Calculated properties

- C$_{2}$Ge$_{3}$Si$_{3}$Ta$_{2}$ [R3m, #160]: PBE average DOS within approximately ±0.2 eV of the Fermi level 0.508 states/eV per atom
- Co$_{2}$HfPdSi$_{4}$ [Pm, #6], at 8 gigapascals: PBE average DOS within approximately ±0.2 eV of the Fermi level 0.393 states/eV per atom
- In$_{2}$Ni$_{3}$Pd [P$\bar{6}$m2, #187], (0001)-plane biaxial strain: -1.5%: PBEsol average DOS within approximately ±0.2 eV of the Fermi level 0.829 states/eV per atom, energy difference ΔE with respect to the unstrained lattice 6.857 meV/atom, mean in-plane stress (negative in compression) -4.641 GPa
- TaW$_{3}$ [P2/m, #10]: RPBE average DOS within approximately ±0.2 eV of the Fermi level 0.351 states/eV per atom, Fermi-surface average of v$_{F}$ 7.442 10⁵ m/s
- Al$_{4}$CoCu$_{2}$Ir [Cmm2, #35], uniaxially strained by +2.25% along [010]: PBE (remark: doubtful) average DOS within approximately ±0.2 eV of the Fermi level 0.091 states/eV per atom
- cubic MoO$_{3}$Sr: PBEsol average DOS within approximately ±0.2 eV of the Fermi level 0.347 states/eV per atom
- AlTa [R$\bar{3}$m, #166]: PBE average DOS within approximately ±0.2 eV of the Fermi level 0.634 states/eV per atom, Fermi-surface average of v$_{F}$ 4.725 10⁵ m/s, G$_{H}$ 38.59 GPa, aggregate Young's modulus Y (VRH) 106.6 GPa, elastic constant C$_{11}$ 255.5 GPa, elastic constant C$_{12}$ 132.9 GPa
- CNNb$_{2}$ [C2/m, #12]: PW91 average DOS within approximately ±0.2 eV of the Fermi level 0.357 states/eV per atom
- CaF2-type NiSi$_{2}$: PBE average DOS within approximately ±0.2 eV of the Fermi level 0.298 states/eV per atom, Fermi-surface average of v$_{F}$ 6.910 10⁵ m/s, G$_{H}$ 47.19 GPa, aggregate Young's modulus Y (VRH) 127.6 GPa, elastic constant C$_{11}$ 178.8 GPa, elastic constant C$_{12}$ 125.7 GPa
- AlCu$_{2}$Ru [Fm$\bar{3}$m, #225]: PBEsol average DOS within approximately ±0.2 eV of the Fermi level 0.595 states/eV per atom, Fermi-surface average of v$_{F}$ 3.801 10⁵ m/s, elastic constant C$_{11}$ 180.7 GPa, elastic constant C$_{12}$ 194.1 GPa, elastic constant C$_{44}$ 110.0 GPa, ħω_p (directional average) 4.801 eV
- AlInMn [Fmmm, #69]: PBEsol average DOS within approximately ±0.2 eV of the Fermi level 0.608 states/eV per atom, near-E$_{F}$ spin polarization -22.24 %, maximum spin magnetic moment on a single atom 1.678 μ_B
- BiTaTe4 [P-6m2]: LDA average DOS within approximately ±0.2 eV of the Fermi level 0.866 states/eV per atom
- AsGaIn$_{2}$Y$_{2}$ [Amm2, #38], at 1.5 gigapascals: LDA average DOS within approximately ±0.2 eV of the Fermi level 0.362 states/eV per atom
- CdO$_{2}$Sr [P4/mmm, #123]: LDA (remark: doubtful) average DOS within approximately ±0.2 eV of the Fermi level 0.014 states/eV per atom
- GaCrP [P-62m], +1.6% uniaxial strain along [1-100], other dimensions held: PBE average DOS within approximately ±0.2 eV of the Fermi level 0.710 states/eV per atom, near-E$_{F}$ spin polarization -1.42 %, maximum spin magnetic moment on a single atom 1.118 μ_B
- NbReS$_{2}$Se$_{2}$ [P$\bar{6}$m2, #187], uniaxially strained by +2% along [1$\bar{1}$00]: SCAN average DOS within approximately ±0.2 eV of the Fermi level 0.645 states/eV per atom
- CSi [Pmma, #51]: PBE average DOS within approximately ±0.2 eV of the Fermi level 0.218 states/eV per atom, Fermi-surface average of v$_{F}$ 7.554 10⁵ m/s
- Cu$_{2}$Hg$_{2}$N [P4/mmm, #123]: LAK average DOS within approximately ±0.2 eV of the Fermi level 0.317 states/eV per atom
- GePdRu [P4/nmm, #129], (001)-plane biaxial strain: +3%: TPSS average DOS within approximately ±0.2 eV of the Fermi level 1.127 states/eV per atom, near-E$_{F}$ spin polarization -8.79 %, maximum spin magnetic moment on a single atom 0.443 μ_B
- CGe$_{4}$Si$_{3}$Sn$_{2}$ [R3m, #160]: PBEsol average DOS within approximately ±0.2 eV of the Fermi level 0.138 states/eV per atom
- Ni$_{4}$O$_{5}$Zn [Immm, #71], (001)-plane biaxial strain: -1.5%: PBE average DOS within approximately ±0.2 eV of the Fermi level 0.451 states/eV per atom, near-E$_{F}$ spin polarization 3.55 %, maximum spin magnetic moment on a single atom 1.490 μ_B
- IrO$_{2}$ [P4$_{2}$/mnm, #136], (110)-plane biaxial strain: +0.5%: PBE average DOS within approximately ±0.2 eV of the Fermi level 0.507 states/eV per atom, energy difference ΔE with respect to the unstrained lattice 1.110 meV/atom, mean in-plane stress (negative in compression) 3.249 GPa
- Fe$_{3}$MnPd$_{2}$Pt$_{2}$ [Pmmm, #47]: PBEsol average DOS within approximately ±0.2 eV of the Fermi level 1.130 states/eV per atom, near-E$_{F}$ spin polarization -39.30 %, maximum spin magnetic moment on a single atom 3.123 μ_B
- rock-salt CZr [Fm$\bar{3}$m, #225], (110)-plane biaxial strain: +1.6%: PBEsol average DOS within approximately ±0.2 eV of the Fermi level 0.155 states/eV per atom, Fermi-surface average of v$_{F}$ 5.395 10⁵ m/s, energy difference ΔE with respect to the unstrained lattice 10.03 meV/atom, mean in-plane stress (negative in compression) 7.818 GPa
- TaS2 [P63/mmc], on the lattice of TaSe2: vdW-DF-C09 average DOS within approximately ±0.2 eV of the Fermi level 0.844 states/eV per atom
- ordered W$_{0.75}$Mo$_{0.25}$C [Imm2, #44], uniaxially strained by -0.75% along [100]: PBEsol average DOS within approximately ±0.2 eV of the Fermi level 0.162 states/eV per atom, energy difference ΔE with respect to the unstrained lattice 1.296 meV/atom, uniaxial stress (tension positive) -4.565 GPa
- AlInPSb [R3m, #160], (0001)-plane biaxial strain: +3%: PBE average DOS within approximately ±0.2 eV of the Fermi level 0.059 states/eV per atom, energy difference ΔE with respect to the unstrained lattice 14.71 meV/atom, mean in-plane stress (negative in compression) 2.840 GPa
- face-centered cubic Co: LDA average DOS within approximately ±0.2 eV of the Fermi level 1.289 states/eV per atom, Fermi-surface average of v$_{F}$ 3.412 10⁵ m/s, near-E$_{F}$ spin polarization -48.72 %, maximum spin magnetic moment on a single atom 1.488 μ_B; vs experimental value: Co (cubic close-packed (fcc), nanocrystalline, Fm-3m): ordered moment 1.8 μB (film, 21.6 nm, for Co, 300 K, SQUID magnetometry)
- Al$_{5}$CuNiPt$_{2}$ [P3m1, #156]: PBE average DOS within approximately ±0.2 eV of the Fermi level 0.503 states/eV per atom
- CuGe$_{3}$Te$_{4}$ [Cmmm, #65]: LDA average DOS within approximately ±0.2 eV of the Fermi level 0.432 states/eV per atom
- CaCoNiP$_{2}$ [I$\bar{4}$m2, #119], uniaxially strained by +3.6% along [001]: PBE average DOS within approximately ±0.2 eV of the Fermi level 0.686 states/eV per atom, near-E$_{F}$ spin polarization -34.19 %, maximum spin magnetic moment on a single atom 0.679 μ_B
- NTi, lattice fixed to that of ZrN: BLYP average DOS within approximately ±0.2 eV of the Fermi level 0.671 states/eV per atom, Fermi-surface average of v$_{F}$ 4.838 10⁵ m/s